{"compound": "NiAs-type BaO", "space_group": "P63/mmc", "method": "sX-LDA", "volume per atom [Å^3/atom]": 19.1}
{"compound": "copper monoxide", "space_group": "#131", "system": "-1.2% [001] uniaxial strain", "method": "PET-MAD-S 1.6 (machine-learned potential)", "volume per atom [Å^3/atom]": 10.7, "expt.": "unstrained CuO (C2/c): volume = 10.11 Å³/atom (diffraction)"}
{"compound": "AlBAs2", "space_group": "P-4m2", "system": "-0.8% uniaxial strain along [001]", "method": "PET-OMat-S (machine-learned potential)", "volume per atom [Å^3/atom]": 18.5}
{"compound": "ordered Sn0.25Ge0.75Se", "space_group": "#156", "method": "rVV10", "volume per atom [Å^3/atom]": 28.2}
{"compound": "Heusler MnCo2Ge", "system": "+0.8% [111] uniaxial strain", "method": "OFR2", "volume per atom [Å^3/atom]": 11.4}
{"compound": "NbNi2Ga", "space_group": "Immm", "method": "BEEF-vdW", "volume per atom [Å^3/atom]": 13.5}
{"compound": "SrPb5Se6", "space_group": "C2/m", "method": "HSE", "volume per atom [Å^3/atom]": 29.7}
{"compound": "BeZn3Se2STe", "space_group": "#8", "method": "r²SCAN", "volume per atom [Å^3/atom]": 21.8}